| Formula | Symmetry | Case | Method | Result | experiment |
|---|---|---|---|---|---|
| trigonal GeSi₄C₄Sn | P3m1, no. 156 | - | SevenNet-0 (machine-learned potential) | bulk modulus K 146 GPa | - |
| cubic NbCo | Pm3̄m, no. 221 | +0.5% uniaxial strain along [111] | PBEsol | volume 14.0 A^3/atom | - |
| YSc2N3 | P-3m1 | +2% uniaxial strain along [0001], other dimensions held | r2SCAN | lowest zone-centre optic mode frequency (negative when imaginary) 139.1 cm⁻¹ | - |
| rhombohedral indium(III) oxide | - | - | PW91 | electron band mass 0.15 mₑ | In2O3 (Ia-3): electron mass 0.3 m_e (crystalline) |
| trigonal Al₄TeSeS₂ | P3m1, no. 156 | - | PBE+D3(BJ) | unit cell dimension a 3.724 Å; lattice constant c 16.14 Å; crystallographic density D_x 3.242 g/cm3; mean nearest-neighbor separation 2.439 Å; shortest S–neighbor distance in the first coordination shell 2.365 Å; longest S–neighbour distance in the first coordination sphere 2.366 Å | - |
| CoPt3GeSi3 | Pm | - | PET-OMat-S (machine-learned potential) | G_VRH 67.85 GPa; Young's modulus (Voigt–Reuss–Hill average) 179.8 GPa; Hill-averaged Poisson ratio 0.325; aggregate compressional wave velocity V_P 4.821 km/s; polycrystalline transverse sound velocity 2.454 km/s; Debye temperature from elastic constants 333.8 K | - |
| β-titanium | - | - | LAK | volume 18.2 A^3/atom | volume 17.68 Å³/atom (298 K, diffraction) |
| NaI | Fm-3m | - | PBE | static ε_r 8.3 | static permittivity 7.3 |
| hexagonal WMoSe₄ | P6̄m2, no. 187 | +1% biaxial strain in the (0001) plane | LDA | theoretical smallest direct gap 1.165 eV | unstrained WMoSe4 (alloy, P63/mmc): smallest direct gap 1.6 eV (80 K, reflectance) |
| rocksalt lead telluride | Fm3̄m, no. 225 | - | PBE0@PBE | theoretical smallest direct gap 1.514 eV | smallest direct gap 0.32 eV (rocksalt, 300 K) |
| SbB5N6 | Cm | on the lattice of AlB5N6 | rev-vdW-DF2 | mean nearest-neighbor separation 1.499 Å; average distance from the Sb site to its 3 nearest neighbors 1.974 Å | - |
| cubic Sn₅Si₃ | P4̄3m, no. 215 | on the lattice of Sn5Ge3 | PBEsol | bulk modulus K 44 GPa | - |